Computed values

Formula	Symmetry	System	Method	Remark	Result	experimental value
GaIn2N3 (gallium indium nitride)	Amm2	-	HSE	-	calculated band gap 0.9 eV	-
CoIr2Ge4 (cobalt iridium germanide)	C2/m	-	LDA	-	net magnetization 0.0 μB/atom	-
CdAsP	R3m	-	HSE	-	calculated band gap 0.0 eV	-
C4H12CdI2N4Se4	Fdd2	-	rVV10	-	formation energy per atom -0.2 eV atom⁻¹	-
CuGaSTe	Cc	-	PET-MAD-S 1.6 (machine-learned potential)	-	lowest optical phonon frequency at Γ (imaginary shown as negative) 66.37 cm^-1	-
intermetallic Ti2NbGa2	P4/mbm	-	GGA-PBEsol	-	elastic stiffness coefficient c33 148.1 GPa; elastic stiffness coefficient c44 100.7 GPa; Poisson's ratio (Voigt–Reuss–Hill average) 0.300; longitudinal sound velocity vl (polycrystalline) 5.827 km/s; transverse elastic wave velocity in the polycrystal 3.114 km/s; Debye temperature ΘD from the average sound velocity 411.0 K	-
H5NCl2	Imm2	+1.8% shear, axes [010] and [001]	rev-vdW-DF2	-	E_strain 0.038 meV/atom; shear stress τ 0.044 GPa	-
intermetallic Nb4FeIr3	I4/mmm	-	GGA-PBEsol	-	near-Fermi-level density of states (DOS, window half-width ≈ 0.2 eV) 1.013 states/eV per atom; GH 84.21 GPa; E_Hill 228.5 GPa; elastic stiffness coefficient c11 314.1 GPa; elastic stiffness coefficient c12 240.5 GPa; elastic stiffness coefficient c13 223.1 GPa	-
C8H12	C2/c	at 6 GPa	r2SCAN+D3(BJ)	-	lowest optical phonon frequency at Γ (imaginary shown as negative) 111.2 cm^-1	-
intermetallic Cu3Ni	P4/mmm	-	RPA@PBEsol	doubtful: it includes the strain energy of another functional's geometry	formation energy per atom 0.0 eV atom⁻¹	-
intermetallic Mo2WCo5Ni4	Pmm2	at a pressure of 2 GPa	r²SCAN	-	lattice parameter along the a axis 3.529 angstrom; b lattice parameter 3.636 angstrom; c lattice constant 10.61 angstrom; mass per unit volume 11.04 g/cc; nearest-neighbor distance averaged over all atoms 2.482 angstrom; min. Ni–1NN distance 2.482 angstrom	-
w-indium mononitride	-	+1.5% isotropic strain within the (0001) plane	r²SCAN	-	volume 16 A^3/atom	unstrained InN (P63mc): volume = 15.39 Å³/atom (diffraction)